Simulation summary

formula; symmetry; case; theory; volume [Å³ per atom]; measured
NaHSeO4; I-4; -; HSE06; 12.0; NaHSeO4 (P21/c): volume = 13.01 Å³/atom (diffraction)
cubic KAg3HfSe4; #215; -; r²SCAN; 30.2; -
Sr2AuZn; Amm2; -; r²SCAN; 30.3; -
tetragonal Ag3CuCl4; #121; -; GFN1-xTB (tight binding); 25.6; -
rhombohedral Sc2AsO; #166; -; LDA; 14.6; -
NbPd2; Immm; -; optB88-vdW; 15.9; -
orthorhombic InGa2N2Sb; #44; -; BEEF-vdW; 19.9; -
orthorhombic SrAg2InGe; #44; -; GGA-PBEsol; 22.6; -
trigonal HgSnS; #156; -; MS0; 27.0; -
hexagonal MgZnAl; #189; -; GGA-PBEsol; 17.5; -
cubic ScPdNi4; #216; -3% uniaxial strain along [110]; GGA-PBEsol; 12.2; -
monoclinic LaTaO4; #15; -; r²SCAN; 13.8; LaTaO4 (Cmc21): volume = 13.72 Å³/atom (diffraction)